Calculated properties

C3Si2 (space group R3m, #160), +1% biaxial strain in the (0001) plane by DFT-PBEsol → strain component in the direction normal to (0001) -0.221 %
cadmium zinc silicide (CdZnSi) (space group P-6m2, #187) by optB88-vdW → near-Fermi-level density of states (DOS, window half-width ≈ 0.2 eV) 0.422 states/eV per atom
calcium palladium germanide (Ca2Pd2Ge) (space group Fdd2, #43), +0.5% biaxial strain in the (100) plane by CHGNet 0.3.0 (machine-learned potential) → strain energy 0.159 meV per atom, average of the two in-plane principal stresses (tension taken as positive) 0.227 GPa
intermetallic CoAg2Al (space group P3m1, #156), +0.75% uniaxial strain along [11-20] by DFT-PBEsol (remark: doubtful) → net magnetization 0.27 μ_B/atom
ZrTe2 (zirconium(IV) telluride) (space group P-3m1, #164), +1.5% biaxial strain in the (0001) plane by DFT (LDA) (remark: without LO-TO splitting) → ω_max(Γ) 217 cm-1
Ti2O3 (dititanium trioxide) (space group R-3c, #167), on the lattice of In2O3 by DFT-PBEsol (remark: doubtful) → near-Fermi-level density of states (DOS, window half-width ≈ 0.2 eV) 0.174 states/eV per atom
PtZrP2Cl2 (space group Pm, #6), +0.5% uniaxial strain along [100] by PBE+D3(BJ) → V/N 20.8 Å³ per atom
PdNi2 (space group Immm), +2% biaxial strain in the (010) plane by MEAM (force field) → strain energy 5.470 meV per atom, average of the two in-plane principal stresses (tension taken as positive) 3.448 GPa
lithium carbide (LiC) (space group Immm, #71), -0.75% biaxial strain in the (100) plane by DFT-PBE → a 3.635 Å, unit-cell parameter b 4.793 Å, c 5.326 Å, D_calc 1.357 g cm⁻³, mean nearest-neighbour distance 1.718 Å, distance from lithium to the closest atom in its first coordination shell 2.178 Å; vs experiment: LiC (Immm): a = 3.656, b = 4.834, c = 5.442 Å (single crystal, powder X-ray diffraction, on the paper's own axes); unstrained LiC (orthorhombic, Immm): density = 1.3 g/cm³
Co4GeSi3 (space group P21, #4) by DFT-PBEsol → formation energy per atom -0.60 eV atom⁻¹
V2CaP4O14 (space group P-1, #2) by PBE+U → V/N 12.6 Å³ per atom
HfSiO4 (hafnium(IV) silicate) (space group I41md, #109) by DFT-PBEsol → D_calc 7.395 g cm⁻³, mean nearest-neighbour distance 1.808 Å, a 6.381 Å, c 5.968 Å, mean Hf-site bond distance (CN = 6) 2.050 Å; vs experiment: HfSiO4 (tetragonal, I41/amd): density = 7 g/cm³ (298 K)
chromium tungsten nitride (CrWN2) (space group P-6m2, #187), -0.5% biaxial strain in the (0001) plane by PET-OMat-S (machine-learned potential) → strain energy 0.872 meV per atom, average of the two in-plane principal stresses (tension taken as positive) -2.930 GPa
CsCl-type cobalt monoaluminide, +4.5% uniaxial strain along [111], other dimensions held by SevenNet-0 (machine-learned potential) (remark: without LO-TO splitting) → ω_max(Γ) 234 cm-1
CsVF6 (cesium hexafluorovanadate(V)) (space group P42/mcm, #132) by PBE+U → largest atomic spin magnetic moment 0.000 μB
cobalt platinum nickel silicide (CoPtNi6Si4) (space group Pm, #6), -0.8% uniaxial strain along [010] by vdW-DF-C09 → calculated band gap 0.00 eV